NaAlGe [P4/nmm] by optB86b-vdW => computed E_g 0.00 eV
Cs3Sb2I9 [P-3m1] by rev-vdW-DF2 => computed E_g 1.34 eV [lab value: band gap 2.05 eV (layered perovskite)]
2H-SnS2 [P-3m1], on the r2SCAN+rVV10 structure by an optimally tuned hybrid with spin-orbit coupling => computed E_g 2.50 eV [lab value: band gap 2.17 eV]
EuSe2 [I4/mcm] by rev-vdW-DF2 => computed E_g 0.00 eV
α-BaZn2As2 [Pnma], at the r2SCAN geometry by PBE0 => computed E_g 1.39 eV [lab value: BaZn2As2 (tetragonal ThCr2Si2-type (beta), I4/mmm): band gap 0.23 eV (ceramic, four-probe dc conductivity)]
LaCuOTe [P4/nmm] by HSE06, corrected for spin-orbit coupling => computed E_g 2.06 eV [lab value: band gap 2.3 eV (ZrCuSiAs type, direct)]
Li2WO3(TeO3) [P21/c], at the r2SCAN geometry by DD-r2SCANH with spin-orbit coupling => computed E_g 5.89 eV
Ba2SmInTe5 [Cmc21] by PBE (remark: 4f levels left out) => computed E_g 0.67 eV
RuGa2 [Fddd] by r2SCAN+rVV10 => computed E_g 0.28 eV [lab value: band gap 0.42 eV]
BaSrTi2O6 [Fm-3m] by r2SCANh => computed E_g 3.05 eV [lab value: Ba0.5Sr0.5TiO3 (alloy, Pm-3m): optical gap 3.96 eV (film)]
PtAs2 [Pa-3] by HSEsol => computed E_g 0.80 eV [lab value: band gap 0.8 eV (thermal gap)]
double perovskite Ba2NiWO6 by revPBE => computed E_g 1.58 eV [lab value: band gap 3.2 eV (powder, UV-visible diffuse reflectance)]
NaFeO2 [Pna21] by HSEsol => computed E_g 4.56 eV
NaCl-type NdN by r2SCAN0 (remark: 4f levels left out) => computed E_g 1.43 eV
orthorhombic ZnGeN2 [Pna21], at the r2SCAN geometry by r2SCAN's gap plus its shift to 300 K, by r2SCAN's harmonic phonons, and in part a learned potential's expansion of a structure that it relaxed and DFT didn't => computed E_g 1.99 eV [lab value: band gap 3.4 eV (beta-NaFeO2-type orthorhombic, powder, UV-vis diffuse reflectance)]
Dy-211 (BaDy2CuO5) by r2SCANh (remark: 4f levels left out) => computed E_g 3.00 eV
T′-phase Nd2CuO4, structure from r2SCAN with a Hubbard U correction by B3LYP (remark: 4f levels left out) => computed E_g 2.22 eV
alpha-TeO2 [P41212] by HSE06 => computed E_g 4.12 eV [lab value: optical gap 3.75 eV (α)]
Ca(OH)2 [P-3m1] by r2SCAN0 => computed E_g 7.16 eV
K3Cu3Th2S7 [Cmcm], at the r2SCAN geometry by an optimally tuned hybrid with spin-orbit coupling => computed E_g 2.79 eV [lab value: optical gap 2.49 eV (at an unstated temperature, by optical spectroscopy)]
CsBi3Se5 [Pnma] by HSEsol => computed E_g 1.42 eV
tetragonal CsAuBr3 perovskite [I4/mmm] by HSE06 => computed E_g 1.48 eV [lab value: optical gap 1.6 eV (distorted perovskite, optical reflectivity)]
rock-salt EuSe [Fm-3m], based on the r²SCAN-rVV10 crystal structure by mBJ => computed E_g 0.00 eV [lab value: optical gap 1.78 eV (absorption edge)]
matlockite-type BaClF by r2SCAN => computed E_g 5.96 eV